We ran r2SCAN+rVV10 on trigonal W₂MoSnC₄ (space group P3m1) and found that its formation enthalpy is 0.50 eV atom⁻¹.
In the lab, InBi (P4/nmm) shows a volume of 29.88 Å³/atom (diffraction). We ran rev-vdW-DF2 on tetragonal InBi (space group P4/nmm) and found that its V/N is 31.5 Å3/atom.